DFT results

orpiment (As2S3) (space group P21/c), on the r2SCAN+rVV10 structure
functional: RPA
ΔE_f: -0.20 eV/atom
measured: formation enthalpy = -88.7 kJ/mol, or -0.184 eV/atom (orpiment, single crystal, 298 K)

ICl (space group P21/c), on the r2SCAN+rVV10 structure
functional: RPA
cohesive energy: 1.34 eV/atom

Zr5Ge3 (space group P6_3/mcm)
functional: B3LYP
ΔE_f: -0.77 eV/atom

gray antimony (Sb)
functional: HSE06+D3
cell length a: 4.256 Å
c-axis length: 10.944 Å
measured: a = 4.307, c = 11.273 Å (trigonal)

WK2O4 (space group C2/m)
functional: DFT (r2SCAN)
average volume per atom: 18.3 A^3/atom
measured: volume = 18.36 Å³/atom (diffraction)

Rb2In2Te6O16 (space group P-1)
functional: r²SCAN, corrected for spin-orbit coupling
ΔE_f: -1.38 eV/atom

InCdCsTe3 (space group C2/c)
functional: DFT (PBE)
calculated direct gap E_g^dir: 1.20 eV
measured: band gap = 1.78 eV (monoclinic)

Co2TiSi (space group Fm-3m)
functional: B3LYP
spin moment per Co atom: 1.31 Bohr magnetons
spin moment per Ti atom: 0.29 Bohr magnetons

perovskite KCoF3 (space group Pm-3m), on the r2SCAN+U structure
functional: DFT (PBEsol)
remark: on the structure from r²SCAN+U, of the electrons alone, at long wavelengths
refr. index: 1.82
birefringence Δn: 0.000
measured: refractive index = 1.475 (at 589 nm)

calcite CaCO3
functional: DFT (r2SCAN)
cell length a: 4.997 Å
c-axis length: 16.972 Å
measured: a = 4.99, c = 17 Å (calcite)

CoZr2 (space group I4/mcm)
functional: DFT-LDA
spin moment per Zr atom: 0.00 Bohr magnetons
spin moment per Co atom: 0.00 Bohr magnetons

rhombohedral Bi2Te3 (space group R-3m)
functional: OFR2
single-crystal elastic constant C33: 20.5 GPa
single-crystal elastic constant C44: 13.9 GPa
single-crystal elastic constant C66: 23.5 GPa
measured: C33 = 47.7 GPa (280 K, ultrasound), C44 = 27.38 GPa (single crystal, 300 K), C66 = 23.35 GPa (single crystal, 300 K, sound velocity)